Q: What does mBEEF give for stannite Cu2CdGeTe4?
A: The theoretical widest gap near the Fermi level is 0.425 eV and the theoretical gap between filled and empty levels is 0.114 eV.

Q: What does HSE06 give for a H(O) center (site 1 of 3) in Sr2Zr3O8 [C2/m, no. 12] (1 in 16)?
A: The theoretical widest gap near the Fermi level is 4.306 eV, the theoretical gap between filled and empty levels is 0.809 eV, the net spin moment of the cell is 1 μB and the largest spin moment on one atom is 0.222 μB.

Task: estimate the HSEsol result for MnAuO3 [P21/m] (remark: not the ground state).
Answer: theoretical widest gap near the Fermi level 1.941 eV, theoretical gap between filled and empty levels 1.941 eV and largest spin moment on one atom 3.458 μB

Q: What does HSE06 give for a neutral v(N) center in δ-TaNO (30-atom cell)?
A: The theoretical widest gap near the Fermi level is 1.491 eV and the theoretical gap between filled and empty levels is 0.000 eV.
Experimentally, undoped TaNO (P21/c) has a band gap of 2.37 eV (powder, optical).

Task: estimate the optB88-vdW result for a Bi(Te) center in ordered WSe1.5Te0.5 [Pmm2, no. 25] (1 in 4) (remark: doubtful: the moment doesn't fit the electron count, so bands are partly filled on this k-mesh).
Answer: theoretical widest gap near the Fermi level 0.546 eV and theoretical gap between filled and empty levels 0.000 eV

Q: What does r2SCAN+rVV10 give for a P(S) center (site 2 of 3) in ordered GeS1.5Se0.5 [Cm, no. 8] (5.56% P)?
A: The theoretical widest gap near the Fermi level is 1.166 eV and the theoretical gap between filled and empty levels is 1.166 eV.

Q: What does PBEsol give for a neutral v(Zn) center (site 1 of 3) in HgZn5S4Te2 [R3, no. 146] (24-atom cell)?
A: The theoretical widest gap near the Fermi level is 0.508 eV and the theoretical gap between filled and empty levels is 0.000 eV.

Task: estimate the HSE06 result for alpha-PbO [P4/nmm].
Answer: theoretical widest gap near the Fermi level 1.910 eV and theoretical gap between filled and empty levels 1.910 eV
When PbO (P4/nmm) is measured, the band gap is 1.92 eV (α-PbO litharge, tetragonal).

Task: estimate the r2SCAN+rVV10 result for TiPtS2Se2 [Pm, no. 6].
Answer: theoretical widest gap near the Fermi level 0.641 eV and theoretical gap between filled and empty levels 0.641 eV

Q: What does B3PW91 give for a neutral v(Sn) center (next to 5 S and 1 Se) in ordered SnPtS2.5Se1.5 [Pm, no. 6] (24-atom cell) (remark: doubtful)?
A: The theoretical widest gap near the Fermi level is 0.768 eV.

Q: What does HSE06 give for a two-dimensional crystal of ordered InTe0.5Se0.5?
A: The theoretical widest gap near the Fermi level is 1.951 eV and the theoretical gap between filled and empty levels is 1.951 eV.

Q: What does HSE06 give for ordered Mg0.5Hg0.5Te [I-42d, no. 122]?
A: The theoretical widest gap near the Fermi level is 1.630 eV and the theoretical gap between filled and empty levels is 1.630 eV.

Task: estimate the r2SCAN+rVV10 result for a neutral Al-on-Fe antisite in NaFeAlH6 [P312] (72-atom cell).
Answer: theoretical widest gap near the Fermi level 1.634 eV and theoretical gap between filled and empty levels 0.000 eV

Q: What does HSE06 give for a Ti(In) center (site 2 of 3) in ordered In0.375Ga0.625P0.875Sb0.125 [Pm, no. 6] (1 in 6)?
A: The theoretical widest gap near the Fermi level is 0.937 eV, the theoretical gap between filled and empty levels is 0.937 eV, the net spin moment of the cell is 1 μB and the largest spin moment on one atom is 0.844 μB.

Q: What does MS0 give for a Co(Al) center (4-fold site) in ordered MgIn0.5Al1.5O4 [C2/m, no. 12] (1 in 6) (remark: doubtful)?
A: The theoretical widest gap near the Fermi level is 1.945 eV.

Q: What does HISS give for a neutral v(O) center (site 3 of 3) in Mg2CdSn3O6 [Cm, no. 8] (48-atom cell)?
A: The theoretical widest gap near the Fermi level is 1.923 eV and the theoretical gap between filled and empty levels is 1.923 eV.

Q: What does HSE06 give for a neutral v(S) center (3-fold site) in CaSn2S4 [Ama2, no. 40] (28-atom cell)?
A: The theoretical widest gap near the Fermi level is 1.912 eV and the theoretical gap between filled and empty levels is 1.912 eV.

Q: What does HSE06 give for Mn substituting for In (site 1 of 2) in bixbyite In2O3 [Ia-3] (1 in 16) (remark: doubtful)?
A: The theoretical widest gap near the Fermi level is 1.787 eV.
Experiment gives undoped In2O3 (Ia-3) a band gap of 2.6 eV (298 K, indirect).

Task: estimate the r2SCAN result for a Ta(Zr) center in a sheet of ordered Zr0.5Ti0.5I2 (1 in 6).
Answer: theoretical widest gap near the Fermi level 0.380 eV and theoretical gap between filled and empty levels 0.380 eV

Task: estimate the HSE06+SOC result for Gd substituting for Mo in alpha-MoO3 [Pnma] (25% Gd).
Answer: theoretical widest gap near the Fermi level 2.196 eV, theoretical gap between filled and empty levels 2.196 eV, net spin moment of the cell 5.951 μB, largest spin moment on one atom 6.805 μB and largest orbital moment on one atom, in size 0.011 μB
Experimentally, undoped MoO3 (orthorhombic alpha-MoO3, Pnma) has a band gap of 3.2 eV.

Q: What does HSE06 give for a neutral v(Ti) center in MnB2TiO6 [R-3, no. 148] (40-atom cell) (remark: doubtful)?
A: The theoretical widest gap near the Fermi level is 1.322 eV.

Task: estimate the r2SCAN+rVV10 result for Ag substituting for Sn in Ruddlesden-Popper Ba2SnO4 [I4/mmm] (1 in 5).
Answer: theoretical widest gap near the Fermi level 2.457 eV and theoretical gap between filled and empty levels 0.414 eV

Q: What does r2SCAN give for a neutral v(Se) center in KAu2PSe4 [I222, no. 23] (32-atom cell)?
A: The theoretical widest gap near the Fermi level is 1.305 eV and the theoretical gap between filled and empty levels is 1.305 eV.

Q: What does HSEsol give for a neutral Si(Co) center in Cu2CoSiO5 [C2/m, no. 12] (36-atom cell) (remark: doubtful)?
A: The theoretical widest gap near the Fermi level is 0.703 eV, the theoretical gap between filled and empty levels is 0.290 eV, the net spin moment of the cell is 11 μB and the largest spin moment on one atom is 2.730 μB.